Simulation summary

| formula | symmetry | experimental value | method | result |
|---|---|---|---|---|
| K₂ZnTe₂ | Ibam | band gap = 3.0 eV (powder, optical) | HSE06 | calculated least direct gap 3.09 eV |
| α-NaOH | Cmcm | - | HSE06 | calculated least direct gap 4.70 eV |
| YCu₃Te₃ | R-3 | YCu3Te3 (trigonal, P-3): band gap = 0.72 eV (thermal gap from conductivity) | HSE06 | calculated least direct gap 1.77 eV |
| BiScO₄ | Cmmm | - | HSE06 | calculated least direct gap 1.75 eV |
| (PCl₄)(TeCl₅) | P4/n | - | HSE06 | calculated least direct gap 2.14 eV |
| KYCdTe₃ | R3m | - | r2SCAN+rVV10 | calculated least direct gap 1.91 eV |
| CsSb(BO₃)₂ | R-3 | - | HSE06 | calculated least direct gap 5.96 eV; density 4.25 g/cm³ |
| Bi12ThO20 | I23 | - | r2SCAN | calculated least direct gap 2.67 eV |